Simulation summary

A two-dimensional crystal of rhombohedral InS (R3m) (1 layer) was studied in PBE+D3(BJ), where its average nearest-neighbor distance ⟨dNN⟩ equals 2.533 angstrom, its distance between the outermost atomic planes equals 5.190 angstrom and its unit cell dimension a equals 3.867 angstrom.

Within PBEsol, a (11-20)-oriented surface of trigonal AlIn2Sb3 (P3m1) (6.8 Å film) is found to have a surface energy σ of 0.5 J/m².

Se incorporated on the F sublattice in orthorhombic ClFPb (Pmmn) (under -2% of biaxial strain in the (100) plane, 1 in 8) was studied in PBEsol, where its calculated widest gap in the density of states around EF equals 2.173 eV and its calculated energy gap between occupied and unoccupied states equals 0.000 eV. In the lab, undoped ClFPb (P4/nmm) shows an optical gap of 4.59 eV (single crystal, transmission edge).

Within r2SCAN, a neutral Cd vacancy (next to 1 S and 3 Se) in Cd2SSe (P3m1) (32-atom cell) (remark: doubtful) is found to have a net μ_spin per cell of 0.124 μ_B and a highest spin moment of any atom of 0.030 μ_B.

Within PBE, anatase O2Ti (I4_1/amd) is found to have a mean atomic volume of 12 Å3/atom. Experimentally, it has a volume of 11.17 Å³/atom (diffraction).

A two-dimensional crystal of tolbachite (Cl2Cu) (2 layers) was studied in r2SCAN+D3(BJ), where its electron affinity equals 6.3 eV.

cubic AlN4Sc3 (Pm-3m) was studied in PBEsol, where its max. Γ phonon freq. (computed cell) equals 563.5 cm⁻¹ and its formation energy referenced to the Fm-3m phases of ScN and AlN equals 117.0 meV/atom.

Within PBE0@PBE, the (10-10) surface of PbCdS2 (R-3m) (5.8 Å film) is found to have an electron affinity of 3.3 eV.

A (110)-oriented surface of tetragonal NbRu2Ti (P4/mmm) (8.6 Å film) was studied in PBE, where its work function equals 4.1 eV.

A neutral Zn-site vacancy in tetragonal MgO2Zn (P4/mmm) (32-atom cell) was studied in PBEsol (remark: doubtful: the moment doesn't fit the electron count, so bands are partly filled on this k-mesh), where its net μ_spin per cell equals 0.516 μ_B and its highest spin moment of any atom equals 0.056 μ_B.

Within PET-OMAD-S (machine-learned potential), trigonal Ge7KNa (P3m1) is found to have a formation enthalpy of 0.0 eV/atom.

Within PBEsol, In3GaSb2P2 (Amm2) is found to have a density of 5.271 g/cm3, an average nearest-neighbor distance ⟨dNN⟩ of 2.562 angstrom, a unit cell dimension a of 4.282 angstrom, a length of lattice vector b of 8.655 angstrom, a lattice parameter c of 12.23 angstrom and a mean Sb–neighbor distance (4 nearest neighbors) of 2.734 angstrom.

Within r2SCAN, Ga incorporated on the Si sublattice (site 1 of 4) in monoclinic IrSi4Ti3 (Pm) (25% Ga) is found to have a unit cell dimension a of 4.931 angstrom, a length of lattice vector b of 3.835 angstrom, an average distance from the impurity site to the 9 nearest atoms of 2.608 angstrom and a relative variation of the volume per atom of 2.015 %.

Within PBEsol, monoclinic HfO8Ti2Zr (P2) is found to have a mean Zr–neighbor distance (6 nearest neighbors) of 2.072 angstrom and a mean Hf–neighbor distance (6 nearest neighbors) of 2.068 angstrom.

A two-dimensional crystal of orthorhombic Ge4SSe3 (Pmc2_1) (2 layers) was studied in HSE06@PBE (remark: doubtful), where its IP equals 4.9 eV.

Within PBE, a (001)-oriented surface of orthorhombic NbSi6V2 (C222) (12.9 Å film) is found to have a work function of 4.2 eV.

A (001)-oriented surface of tetragonal GeO4Ti (I4_1/a) (10.2 Å film) was studied in PBEsol (remark: doubtful: the cells may differ in a second way, such as a distortion that only some of them made, so their differences needn't come from the stated change), where its surface energy σ equals 0.4 J/m².

A neutral Zn-on-Cd antisite defect in monoclinic CdMgO3Zn (P2_1) (24-atom cell) was studied in PBEsol, where its average outward displacement of the defect's nearest neighbors equals -0.173 angstrom and its largest displacement magnitude among host-lattice atoms equals 0.228 angstrom.

N incorporated on the O sublattice (next to 1 Ge and 2 Hf) in orthorhombic GeHfO4 (Cmmm) (12.5% N) was studied in PBE, where its unit cell dimension a equals 6.587 angstrom, its length of lattice vector b equals 6.699 angstrom, its lattice parameter c equals 3.108 angstrom, its average distance from the impurity site to the 3 nearest atoms equals 2.057 angstrom and its relative variation of the volume per atom equals 1.486 %.

A (0001)-oriented surface of hexagonal AlZr3 (P6_3/mmc) (7.5 Å film) was studied in WC, where its near-Fermi-level density of states (DOS, window half-width ≈ 0.2 eV) equals 1.796 states/eV per atom.

Within HSE06, pyrite-type Se2Zn is found to have a calculated band gap of 1.7 eV.

A (110)-oriented surface of W (4.5 Å film) was studied in BLYP+SOC (remark: doubtful: it includes the strain energy of another functional's geometry), where its surface energy σ equals 2.3 J/m². Experiment gives W (Im-3m) a mean surface energy of 2.8 J/m² (solid-vapor surface).

Within PBEsol, a neutral Sc vacancy (site 1 of 2) in Sc4AlN5 (C2/m) (30-atom cell, from the pure elements) is found to have an E_f of 9.4 eV.

The (110) surface of B2 CoAl (Pm-3m) (10.0 Å film) was studied in LDA, where its work function equals 5.0 eV.